Simulation summary

Compound & Symmetry & Case & Method & Remark & Result & observed \\
\hline
ordered Cd0.5Zn0.5Se0.5Te0.5 & #156 & - & AM05 & - & computed E_g 0.00 eV & - \\
BaSe & Fm-3m & on the lattice of PbSe & HSE06 & - & computed minimum direct energy gap 2.309 eV & unstrained BaSe (phase not stated): smallest direct gap 3.66 eV (2 K, at X) \\
ordered AlSb0.5P0.5 & #166 & - & LDA & - & lowest zone-centre optic mode frequency (negative when imaginary) 112.5 cm⁻¹ & - \\
nickel beryllide & #221 & - & PBEsol & - & atomic volume 8.6 Å3/atom & - \\
lead(II) titanate & #99 & +3% biaxial strain in the (001) plane, other dimensions held & PET-OMAD-S (machine-learned potential) & - & E(ε) − E(0) 21.02 meV per atom; mean in-plane stress (negative in compression) 8.190 GPa & - \\
InCu2Sb & #187 & - & r2SCAN & without LO-TO splitting & ω_max(Γ) 227 cm⁻¹ & - \\
GaAl2P3 & I-4m2 & +1.6% uniaxial strain along [001] & WC & - & harmonic average of the effective mass of holes over crystal directions 0.300 mₑ & - \\
zinc-blende indium monophosphide & - & +0.75% biaxial strain in the (001) plane & PBEsol & - & computed minimum direct energy gap 0.481 eV & unstrained InP (F-43m): band gap 1.34 eV (298 K) \\
MgCN2 & R-3m & -1.2% biaxial strain in the (0001) plane & r2SCAN & - & harmonic average of the effective mass of holes over crystal directions 1.147 mₑ; E(ε) − E(0) 2.195 meV per atom; mean in-plane stress (negative in compression) -2.371 GPa & - \\
C54 titanium disilicide & #70 & - & LAK & - & atomic volume 14.1 Å3/atom & volume 14.14 Å³/atom (diffraction) \\
hcp yttrium & #194 & at 4.5 GPa & PBEsol & - & phonon-limited in-plane resistivity ρ_ab at 300 K 71.69 micro-ohm cm; ρ_c (phonon-limited, 300 K) 34.51 micro-ohm cm; electron-phonon coupling constant λ 0.895; electron mean free path at 300 K 1.802 nm & Y (hcp, P63/mmc) at ambient pressure: resistivity 34.6 μΩ cm (along c, 300 K); Y (α, P63/mmc) at ambient pressure: electron–phonon coupling constant 0.3; Y (α, hcp, P63/mmc) at ambient pressure: resistivity 72 μΩ cm (in the basal plane, 298 K) \\
Li8Se3O & #221 & - & r2SCAN & - & computed E_g 2.95 eV & - \\